Computed values

| Formula | Symmetry | Case | Functional | Remark | Ionization potential [eV] | measured |
|---|---|---|---|---|---|---|
| InGaAs2 | C2, no. 5 | (100) facet, t_film = 14.8 Å | PBE | - | 4.88 | - |
| AlTaO4 | - | (001) film, about 10 Å thick | SCAN | - | 7.13 | - |
| GaAlPSb | P3m1, no. 156 | (11-20) facet, t_film = 8.3 Å | r2SCAN | - | 5.31 | - |
| antifluorite Li2O | - | (111) facet, t_film = 10.5 Å | r2SCAN | - | 4.10 | - |
| CuPt-ordered InGaP2 | - | (11-20) facet, t_film = 6.0 Å | r2SCAN | - | 5.53 | - |
| SrF2 | Pnma | (010) surface, 5.7 Å film | LDA | - | 7.76 | SrF2 (Fm-3m): ionisation energy 10.96 eV (printed as work function, Fermi energy plus half the gap) |
| wurtzite ZnSe | P63mc | (11-20) surface, 8.1 Å film | PBEsol | - | 6.01 | ZnSe (F-43m): ionisation energy 6.76 eV |
| tetragonal SrTiO3 | I4/mcm | (100) surface, 11.0 Å film | PBE | - | 6.25 | SrTiO3 (cubic perovskite, Pm-3m): ionisation energy 7.5 eV ((001) face, photoelectron spectroscopy) |
| CdHg2Te3 | - | (010)-oriented slab, slab thickness ca. 14 Å, Miller indices {110} referred to the underlying cubic lattice | PBE | - | 4.98 | - |
| MgSiN2 | P3m1, no. 156 | (11-20) facet, t_film = 7.8 Å | PBE | - | 4.79 | - |
| MgSn3O4 | Pmm2, no. 25 | 2D slab, 1L | r²SCAN+D3(BJ) | doubtful | 5.67 | - |
| Al2AsBi | P3m1, no. 156 | (11-20) facet, t_film = 4.2 Å | PBEsol | - | 5.23 | - |
| ZrSSe | P-3m1, no. 164 | 2D slab, 1L | LDA | doubtful | 5.87 | - |
| β-NaS | P63/mmc | (11-20) surface, 4.5 Å film | PBE | - | 3.87 | - |
| AgTlTe | Pnma | (010) surface, 4.8 Å film | LDA | - | 3.94 | - |
| hexagonal GaP | - | (10-10) facet, t_film = 13.5 Å | rev-vdW-DF2 | - | 5.30 | GaP (F-43m): ionisation energy 6 eV (approximate) |
| MgZnO2 | Cm, no. 8 | (010) facet, t_film = 5.0 Å | PBE | - | 5.63 | - |
| hexagonal antiperovskite Ba3NBi | - | (10-10) facet, t_film = 20.2 Å | AM05 | - | 2.30 | - |
| rock-salt KCl | Fm-3m, no. 225 | (110) facet, t_film = 8.8 Å | LDA | - | 5.80 | KCl (Fm-3m): ionisation energy 8.72 eV (photoelectric threshold) |
| Ge | Cmcm, no. 63 | (001) facet, hydrogen-terminated film, 19.8 Å thick | PBE | - | 4.16 | - |
| Pb6S5Se | P2/m, no. 10 | (110) facet, t_film = 3.7 Å | BLYP | - | 3.90 | - |
| 4H-SiC | P63mc | (10-10) surface, 5.4 Å film, hydrogen-capped | HSE06@PBE | - | 5.73 | - |
| monoclinic InGaO3 | C2/m | (001) surface, 5.9 Å film | PBEsol | - | 6.66 | - |
| GeSc2Se2Te2 | Imm2 | (100) surface, 5.7 Å film | PBE | - | 4.80 | - |
| Hg4ZnTe5 | I-4m2 | (100) surface, 9.3 Å film | PBE | - | 4.99 | - |
| GaAlS3 | C2/m, no. 12 | (100) facet, t_film = 7.6 Å | HSE06@PBE | - | 6.72 | - |
| Ga4Te2SeS | - | 2D slab | PBEsol | doubtful | 5.57 | - |
| wurtzite GaSb | P63mc | (10-10) surface, 7.5 Å film | PBEsol | - | 4.55 | GaSb (F-43m): ionisation energy 4.76 eV |
| wurtzite InN | P63mc | (11-20) surface, 5.4 Å film | r2SCAN | - | 5.31 | - |
| GeSc2SeTe3 | Imm2, no. 44 | (100) facet, t_film = 14.5 Å | optB86b-vdW | - | 4.91 | - |
| Hf2ZrS4Se2 | C2/m | sheet, 1 layer | HSE06@PBE | - | 6.48 | - |
| SrMgF4 | Cmc21, no. 36 | (010) facet, t_film = 7.4 Å | PBE | - | 8.06 | - |